{"formula": "HfZrNb₂O₈", "sg": "C2/m, No. 12", "xc": "PBE", "remark": "doubtful", "D(E) averaged from about 0.4 eV below to about 0.4 eV above EF [states/eV per atom]": 0.477}
{"formula": "In₂GeSiO₇", "sg": "Cm, No. 8", "case": "+1.5% biaxial strain in the (100) plane", "xc": "HSE06@PBE", "calculated smallest direct gap [eV]": 3.824}
{"formula": "ScYO₃", "sg": "R3c, No. 161", "case": "-2.25% uniaxial strain along [0001]", "xc": "mBJ", "me* [mₑ]": 3.04}
{"formula": "beta-Co", "expt.": "volume 11.17 Å³/atom (diffraction)", "xc": "PBEsol", "mean atomic volume [Å³/atom]": 10.5}
{"formula": "Mn₃Co₃S₈", "sg": "R-3m, No. 166", "xc": "PBE", "net spin moment [μB per atom]": 0.43}
{"formula": "TiTa3NbC5", "sg": "Imm2", "case": "-0.75% uniaxial strain along [001]", "xc": "PBE", "distance from Ta to its farthest first-shell neighbor [Å]": 2.237, "mean transverse normal strain [%]": 0.172}
{"formula": "Ti₈Al₄CN₃", "sg": "P-3m1, No. 164", "case": "+2% biaxial strain in the (0001) plane", "xc": "CHGNet 0.3.0 (machine-learned potential)", "strain energy [meV atom⁻¹]": 5.919, "mean biaxial stress (tension positive) [GPa]": 3.561}
{"formula": "Pb₂TiSnO₆", "sg": "Pmm2, No. 25", "case": "-0.75% biaxial strain in the (001) plane", "xc": "r²SCAN", "calculated smallest direct gap [eV]": 2.733}